Computed values

Compound	Symmetry	System	Functional	Remark	Volume [Å³ per atom]	measured
Ta2Si	I4/mcm	-	HISS	-	15.9	-
tetragonal Cu2MnSiSe4	I-42m	biaxial ε∥ = +0.8%, (001) plane	SevenNet-0 (machine-learned potential)	-	22.2	-
monoclinic Cd4Hg2Se2Te3S	C2	-	DFT-PBEsol	doubtful: it relaxed to a cell whose proportions differ from the given one's by over 8%	30.6	-
rhombohedral Sc2Se3 (scandium sesquiselenide)	R-3m	-	HSE06+D3	-	24.5	-
Mg5ZnO6	R32	-1% biaxial strain in the (0001) plane	PET-OMat-S (machine-learned potential)	-	11.3	-
TaW2MoP4	C2	-	DFT (r2SCAN)	-	14.8	-
GaP (gallium monophosphide)	-	-	DFT-PBEsol	-	20.1	volume = 20.24 Å³/atom (diffraction)
9R-zinc monosulfide	R3m	-	AM05	-	19.4	ZnS (8-layer polytype, P63mc): volume = 19.71 Å³/atom (diffraction)
YScIn2N4	R-3m	-	PET-OMat-S+D3(BJ) (machine-learned potential)	-	12.7	-
monoclinic SrCa2Zr3N6	C2/m	-	vdW-DF2	-	14.6	-
tetragonal SrPt3P	P4mm	-	PET-MAD-S 1.6 (machine-learned potential)	-	18.3	-
tetragonal SrZrPd2	P4/mmm	biaxial ε∥ = -1%, (001) plane	rev-vdW-DF2	-	21.9	-
tetragonal Y2ZrP3	I4/mmm	-	PET-OMat-S (machine-learned potential)	-	21.1	-
tetragonal Zr2InZn	P4/mmm	-	DFT (r2SCAN)	-	20.1	-
hexagonal Zr6NiGa2	P-62m	at 4 GPa	DFT (r2SCAN)	-	19.3	-
trigonal GaAlBAs3	P3m1	at 7.5 GPa	PET-OMat-S (machine-learned potential)	-	18.8	-